Calculated properties

Compound	Symmetry	System	Functional	Remark	net magnetization [μ_B/atom]	lab value
LaMn2Ge2	Fmmm	-	HSEsol	-	1.65	LaMn2Ge2 (I4/mmm): saturation moment per atom 0.62 μB (single crystal, 0 K, magnetization)
corundum V2O3	R-3c	-	PBEsol	-	0.43	-
Co2NiAl	P4/mmm	-3% uniaxial strain along [110]	r2SCAN+rVV10	-	0.78	-
CrNi5	P4/mmm	-	r²SCAN	-	0.62	-
K2CoF2Br2	C2/m	-	HISS	-	0.43	-
Fe4AlGaB4	C2/m	-	TPSS	-	0.56	-
Cs2KCuF6	Fm-3m	-	rev-vdW-DF2	-	0.20	-
CoV2O6	C2/m	-	optB86b-vdW	-	0.33	saturation moment per atom 0.5 μB (powder, in a saturating field, 2 K, SQUID-VSM)
YMnFeAl2C	Pmmm	-	PBEsol+SOC	-	0.13	-
NiO	R-3m	uniaxial [11-20] strain of -2.25%, laterally clamped	WC+U	-	0.00	-
Co7In	Fm-3m	-	HSEsol	-	1.52	-
TaV2MoSe6	R3	at a pressure of 5 GPa	HSE06	doubtful	0.30	-
Cu2NiSiO4	P2/m	uniaxial [001] strain of +1.6%, laterally clamped	LAK	-	0.25	-
HfRu3N4	Pm-3m	-	r²SCAN	-	0.37	-
AgCuNi2O4	P-6m2	-	SCAN+rVV10	-	0.25	-
1T-CrSe2	-	-	BEEF-vdW	-	0.74	-
MoTiSe2Te2	P2/m	on the lattice of HfTiSe2Te2	rVV10	-	0.34	-
TiAuZn	P4mm	-	SOGGA	-	0.07	-
Hf2TiMnAl3	P6mm	uniaxially strained by +2% along [11-20]	PBEsol	-	0.16	-
Fe2CrCSn	P4/mmm	uniaxially strained by +3% along [001]	PBEsol	-	0.54	-
ErFe2Si2	I4/mmm	-1% equibiaxial strain in (001)	HSE06	-	1.02	-
elpasolite Cs2NaFeCl6	-	[001], [110] shear strain component = +0.75%	r²SCAN	-	0.50	-
SrRhO3	Imma	-	PBEsol+SOC	-	0.17	-
Na2LiMoF6	Fm-3m	-	r²SCAN	-	0.30	-